DFT results

MgZn3O4 (Cm)
functional: GGA-PBEsol
directionally averaged hole effective mass (harmonic mean): 0.666 m₀

NiCuAl3 (P-3m1)
functional: EAM (force field)
Voigt–Reuss–Hill shear modulus: 10.41 GPa
modulus of elasticity (Hill average): 30.04 GPa
C11: 104.3 GPa
C12: 98.44 GPa
C13: 64.18 GPa
C33: 124.9 GPa

W2Si3Ge (Amm2)
functional: PET-MAD-S 1.6 (machine-learned potential)
Voigt–Reuss–Hill shear modulus: 163.0 GPa
modulus of elasticity (Hill average): 381.6 GPa
VRH Poisson's ratio: 0.171
polycrystalline longitudinal sound velocity: 6.237 km s⁻¹
polycrystalline transverse sound velocity: 3.930 km s⁻¹
Debye temperature (elastic): 537.5 K

alpha-cristobalite SiO2
functional: SevenNet-0 (machine-learned potential)
volume: 15.4 Å³/atom
experiment: volume = 14.35 Å³/atom (diffraction)

CdHgGa2Al2Te8 (C2)
functional: GGA-PBEsol
remark: doubtful
me*: 0.14 m₀

Li2TaNbO6 (R3), W substituting for Ta, 1 in 4
functional: GGA-PBEsol
substitution energy: 3.20 eV

Si2CGe (P3m1), boron substitutional on carbon (site 2 of 2), 25% B
functional: r²SCAN
density of electronic states g(E) within roughly 0.4 eV on either side of the Fermi level: 0.137 states/eV per atom

cubic perovskite SrTiO3, barium substitutional on strontium, 1 in 8
functional: optB86b-vdW
remark: doubtful: it includes the strain energy of another functional's geometry
substitution energy: 0.17 eV

(001)-oriented CoNi2Si6 surface (Immm), 5.7 Å film
functional: GGA-PBEsol
surface energy γ: 1.72 J/m²

Bi2Sb2SeS3Te2, neutral S vacancy (site 1 of 3) in a sheet, 20-atom cell, from the pure elements
functional: GGA-PBE
remark: doubtful
formation energy E_f: 1.19 eV

(11-20)-oriented InGaN2 surface (R-3m), 9.4 Å film
functional: r²SCAN
computed energy band gap: 0.00 eV
experiment: In0.5Ga0.5N (alloy, wurtzite, P63mc): band gap = 1.75 eV (film, 295 K, optical absorption)

TaMoC2 (Imm2)
functional: r²SCAN
a: 2.967 Å
unit-cell edge length b: 5.711 Å
lattice parameter c: 5.173 Å

(100)-oriented chalcostibite CuSbS2 surface (Pnma), 12.0 Å film
functional: GGA-PBEsol
electron affinity χ: 4.84 eV
experiment: CuSbS2 (Pnma): electron affinity = 3.43 eV (XPS)

(100)-oriented Ba2CdAs2 surface (Cmc21), 6.8 Å film
functional: HSE06@PBE
computed smallest direct gap: 1.345 eV

Bi4Se2S3Te (Cm)
functional: revTPSS
remark: doubtful: it includes the strain energy of another functional's geometry
ΔHf: -0.32 eV/atom

alpha-GeTe, neutral vacancy on the tellurium sublattice, 32-atom cell, Te-rich
functional: r²SCAN
formation energy E_f: 2.39 eV

Mo3Se5Te (Cm)
functional: r²SCAN+D3(BJ)
computed energy band gap: 0.96 eV

TiPdSi2 (Pmc21), (010) surface, 4.8 Å film
functional: GGA-PBEsol
surface energy γ: 1.45 J/m²

InGaAlSb3 (Imm2), (010) surface, 4.4 Å film
functional: GGA-PBEsol
electron affinity χ: 4.06 eV

(10-10)-oriented 2H-GaAs surface, 14.1 Å film
functional: PBE+D3
remark: doubtful: it includes the strain energy of another functional's geometry
surface energy γ: 0.66 J/m²
experiment: GaAs (F-43m): surface energy = 0.76 J/m² ((110) face, fracture surface energy)

(010)-oriented Ta2W2Mo surface (Cm), 6.7 Å film
functional: r²SCAN
average nearest-neighbor distance: 2.718 Å
film thickness t from the outermost nuclear positions: 4.524 Å
shortest interatomic distance: 2.694 Å

SnSiO4 (P-421m), (100) surface, 9.1 Å film
functional: GGA-PBE
valence band maximum below the vacuum level: 7.39 eV

α-Pb3SO6, freestanding sheet, 1 layer
functional: optB88-vdW
valence band maximum below the vacuum level: 6.07 eV

HfTiNi2Sn2 (Pmn21)
functional: GGA-PBE
remark: without LO-TO splitting
highest optical phonon frequency at Γ: 257 cm-1